First-principles data

| crystal | symmetry | system | functional | remark | result | measured |
|---|---|---|---|---|---|---|
| rhombohedral ordered Mg₀.₅Hg₀.₅S | #166 | biaxial ε∥ = +0.5%, (0001) plane | PBEsol | - | cell volume per atom 24.1 Å^3/atom | - |
| AgTaO3 | R-3c | - | DD-RSH-CAM | - | calculated energy gap 4.43 eV | - |
| Sr2TaNbO7 | Cm | -1.5% biaxial strain in the (001) plane | HSE06 | - | calculated direct gap Eg,dir 5.957 eV | - |
| GaAlB2AsP3 | Pm | - | SCAN | doubtful: it includes the strain energy of another functional's geometry | mixing enthalpy with respect to Pm GaAlB₂P₄ and Pm GaAlB₂As₄ -33.17 meV per atom | - |
| trigonal Ag₂CuAl₃ | #164 | - | r²SCAN | - | cell volume per atom 15.2 Å^3/atom | - |
| rhombohedral GaAlB₃N₅ | #160 | at a pressure of 20 GPa | r²SCAN | - | cell volume per atom 7.4 Å^3/atom | - |
| orthorhombic V₂B₃ | #63 | +1% [100] uniaxial strain | r²SCAN | - | a-axis lattice constant 3.052 Å; b lattice parameter 18.31 Å; c 2.964 Å; ρ 5.386 g/cc; average nearest-neighbor distance 1.939 Å; shortest V–neighbor distance in the first coordination shell 2.208 Å | V2B3 (Cmcm): a = 3.06, b = 18.429, c = 2.984 Å (diffraction, on the paper's own axes) |
| W2VMo | Fm-3m | - | TPSS | - | formation enthalpy -0.08 eV/atom | - |
| cubic CaO₂ (calcium dioxide) | #205 | - | PBEsol | without LO-TO splitting | highest phonon wavenumber at q = 0 (without LO–TO splitting) 900 cm⁻¹ | - |
| In2O3 | Pbcn | -0.75% uniaxial strain along [010] | r²SCAN | - | strain energy 0.463 meV per atom; longitudinal stress in uniaxial tension (+) or compression (−) -1.595 GPa | - |
| trigonal In₂HfN₃ | #164 | - | r²SCAN | without LO-TO splitting | highest phonon wavenumber at q = 0 (without LO–TO splitting) 428 cm⁻¹ | - |
| rhombohedral Cu₃Sn₂S₂ | #166 | - | PBEsol | - | cell volume per atom 17.1 Å^3/atom | - |